First-principles data

Formula  Symmetry  Case  measured  Functional  Remark  Result
ordered Sn0.375Ge0.625  Cm  ε_biax = +1% in the (001) plane  -  HSE06 hybrid DFT  -  electronic density of states near the Fermi level (within about 0.2 eV) 0.026 states/eV per atom; E_strain 1.964 meV atom⁻¹; mean in-plane stress σ∥ (positive = tensile) 1.140 GPa
zirconium platinum palladium germanide Zr2PtPdGe2  P-6m2  -  -  mBEEF  -  electronic density of states near the Fermi level (within about 0.2 eV) 0.723 states/eV per atom
Hf-Cu-Ni-Al compound HfCuNiAl  P63mc  -  -  SOGGA  -  electronic density of states near the Fermi level (within about 0.2 eV) 0.561 states/eV per atom
AuPAs  P3m1  -  -  HSE06 hybrid DFT  -  electronic density of states near the Fermi level (within about 0.2 eV) 0.374 states/eV per atom; c11 143.6 GPa; c12 83.16 GPa; c13 82.99 GPa; c33 139.2 GPa; c44 -17.34 GPa
Ba-Zn-Cu compound BaZnCu  P-6m2  cell parameters taken from BaAuCu  -  BLYP  -  electronic density of states near the Fermi level (within about 0.2 eV) 0.670 states/eV per atom; mean Fermi speed 5.471 10⁵ m/s
Pt-Ir-Ni-Al compound PtIrNi2Al4  Pmm2  -  -  MS-B86bl  doubtful: the k-mesh, or the interpolation on it, may be too coarse  electronic density of states near the Fermi level (within about 0.2 eV) 0.335 states/eV per atom
ordered TiS0.5Se0.5Te  R3m  cell parameters taken from Mo2SSeTe2  -  rVV10  -  electronic density of states near the Fermi level (within about 0.2 eV) 0.833 states/eV per atom
manganese silicide Mn5Si  R32  -  -  WC  -  electronic density of states near the Fermi level (within about 0.2 eV) 1.418 states/eV per atom; spin polarization ratio near the Fermi energy 18.30 %; highest spin magnetic moment among all atomic sites 0.462 μ_B
ordered SrZn0.5Cd1.5GaSi  C2  -  -  HISS  -  electronic density of states near the Fermi level (within about 0.2 eV) 0.193 states/eV per atom
C15 TaV2  Fd-3m  -  shear modulus = 47.8 GPa (10 K, resonant ultrasound spectroscopy); TaV2 (alloy, Im-3m): Young's modulus = 143.8 GPa (295 K, resonant ultrasound spectroscopy)  r2SCAN meta-GGA  -  electronic density of states near the Fermi level (within about 0.2 eV) 1.596 states/eV per atom; Voigt–Reuss–Hill shear modulus 33.83 GPa; Hill-averaged Young's modulus 96.26 GPa; c11 267.1 GPa; c12 178.1 GPa; c44 28.12 GPa
Pd-Zn compound Pd5Zn  P-62m  -  -  r2SCAN meta-GGA  -  electronic density of states near the Fermi level (within about 0.2 eV) 1.328 states/eV per atom; direction-averaged ωp 3.620 eV; ħω_p,ab 3.921 eV; ħω_p,c 2.924 eV; direction-averaged resistivity scaling figure of merit (ρ0λ) 13.43 10⁻¹⁶ Ω m²; ab-plane ρ × λ 11.46 10⁻¹⁶ Ω m²
CaMgAl4  F-43m  -  -  DFT-LDA  -  electronic density of states near the Fermi level (within about 0.2 eV) 0.440 states/eV per atom
Ru-Au compound RuAu5  Cmmm  -  -  r2SCAN meta-GGA  -  electronic density of states near the Fermi level (within about 0.2 eV) 0.585 states/eV per atom; spin polarization ratio near the Fermi energy -53.46 %; highest spin magnetic moment among all atomic sites 1.986 μ_B
CMo2  P-3m1  ε_biax = -1.5% in the (10-10) plane  -  r²SCAN+rVV10  -  electronic density of states near the Fermi level (within about 0.2 eV) 0.445 states/eV per atom; mean Fermi speed 6.736 10⁵ m/s; E_strain 10.49 meV atom⁻¹; mean in-plane stress σ∥ (positive = tensile) -9.239 GPa
tin sesquisulfide  P-3m1  -  -  rVV10  -  electronic density of states near the Fermi level (within about 0.2 eV) 0.406 states/eV per atom
La2CoSn  R3m  +0.8% biaxial strain in the (11-20) plane  -  r²SCAN+SOC  -  electronic density of states near the Fermi level (within about 0.2 eV) 0.907 states/eV per atom; mean Fermi speed 2.288 10⁵ m/s
ordered Hf0.5Zr0.5Mo2  F-43m  -  -  DFT (PBEsol)  -  electronic density of states near the Fermi level (within about 0.2 eV) 0.540 states/eV per atom; direction-averaged ωp 5.137 eV; direction-averaged resistivity scaling figure of merit (ρ0λ) 11.53 10⁻¹⁶ Ω m²
L21 Co2MnGa  -  uniaxial [110] strain of +1.6%, laterally clamped  unstrained Co2MnGa (L21, Fm-3m): ordered moment = 3 μB (for Mn)  HSE06 hybrid DFT  -  electronic density of states near the Fermi level (within about 0.2 eV) 0.262 states/eV per atom; spin polarization ratio near the Fermi energy -4.94 %; highest spin magnetic moment among all atomic sites 4.020 μ_B
Sr2Cd3O5  Cmmm  -  -  PBEsol+U  -  electronic density of states near the Fermi level (within about 0.2 eV) 0.126 states/eV per atom
dinickel boride  I4/mcm  ε_[001] = +1.2%, uniaxial  -  TPSS  -  electronic density of states near the Fermi level (within about 0.2 eV) 0.592 states/eV per atom
Mg-Ti-Ni compound MgTiNi2  Fm-3m  -  -  DFT-LDA  -  electronic density of states near the Fermi level (within about 0.2 eV) 0.784 states/eV per atom; mean Fermi speed 3.890 10⁵ m/s
CuZnIn2  P63/mmc  -  -  HSE06 hybrid DFT  -  electronic density of states near the Fermi level (within about 0.2 eV) 0.317 states/eV per atom
Au3InSnBi  R3  -  -  r2SCAN meta-GGA  -  electronic density of states near the Fermi level (within about 0.2 eV) 0.397 states/eV per atom
Zn-In-Ga compound ZnInGa  P4/nmm  -  -  r²SCAN-L  -  electronic density of states near the Fermi level (within about 0.2 eV) 0.401 states/eV per atom
SrCa2Al  P4/mmm  -  -  DFT-LDA  -  electronic density of states near the Fermi level (within about 0.2 eV) 1.011 states/eV per atom; mean Fermi speed 3.274 10⁵ m/s
Zr-Ga compound Zr5Ga  P4/mmm  -  -  WC  -  electronic density of states near the Fermi level (within about 0.2 eV) 1.202 states/eV per atom
Cu5Si  R32  on the lattice of Cu5Ge  -  HSE06 hybrid DFT  -  electronic density of states near the Fermi level (within about 0.2 eV) 0.235 states/eV per atom
La-Co-Al compound LaCo2Al  R-3m  cell parameters taken from LaPd2Al  -  rSCAN  -  electronic density of states near the Fermi level (within about 0.2 eV) 0.696 states/eV per atom; mean Fermi speed 3.342 10⁵ m/s; spin polarization ratio near the Fermi energy -15.01 %; highest spin magnetic moment among all atomic sites 1.656 μ_B
Sc-Pd-Pt-Zn compound ScPdPtZn  F-43m  -  -  DFT (PBEsol)  -  electronic density of states near the Fermi level (within about 0.2 eV) 0.499 states/eV per atom; mean Fermi speed 6.048 10⁵ m/s; direction-averaged ωp 6.075 eV; direction-averaged resistivity scaling figure of merit (ρ0λ) 8.983 10⁻¹⁶ Ω m²
Cr-Rh compound CrRh3  Pm-3m  -  -  rVV10  -  electronic density of states near the Fermi level (within about 0.2 eV) 1.009 states/eV per atom; mean Fermi speed 4.458 10⁵ m/s; spin polarization ratio near the Fermi energy 37.77 %; highest spin magnetic moment among all atomic sites 1.824 μ_B
Ca-Y-Cu-Al compound CaYCuAl  F-43m  -  -  DFT (PBEsol)  -  electronic density of states near the Fermi level (within about 0.2 eV) 0.623 states/eV per atom; mean Fermi speed 4.560 10⁵ m/s; Voigt–Reuss–Hill shear modulus 27.55 GPa; Hill-averaged Young's modulus 71.12 GPa; c11 75.27 GPa; c12 47.31 GPa
Nb-Tl compound Nb2Tl  I4/mmm  -  -  HISS  -  electronic density of states near the Fermi level (within about 0.2 eV) 0.462 states/eV per atom; mean Fermi speed 5.679 10⁵ m/s